DFT results

We ran MS2 on MgAl2S4 [P-42m, #111] and found that its atomic volume is 21.7 Å3/atom. Experiment gives MgAl2S4 (Pnma) a volume of 19.10 Å³/atom (diffraction).
When RbMgAgTe2 [I-4m2] (+0.5% uniaxial strain along [001]) is calculated with mBEEF, the atomic volume is 32.8 Å3/atom.
When SnHf3CGe3 [P3m1, #156] is calculated with DFT (r2SCAN), the atomic volume is 24.8 Å3/atom.
When MgZrPdGa [F-43m, #216] is calculated with DFT (r2SCAN), the atomic volume is 17.6 Å3/atom.
When Ti6Ga2O [P-3m1, #164] is calculated with N12, the atomic volume is 14.3 Å3/atom.
We ran DFT-PBEsol on MAX-phase V2CGa and found that its atomic volume is 11.6 Å3/atom.
When BaO [F-43m, #216] is calculated with DFT (LDA), the atomic volume is 24.7 Å3/atom.
When Ba3CaSbTe2Cl [Immm, #71] is calculated with PET-MAD-S 1.6 (machine-learned potential), the atomic volume is 39.7 Å3/atom.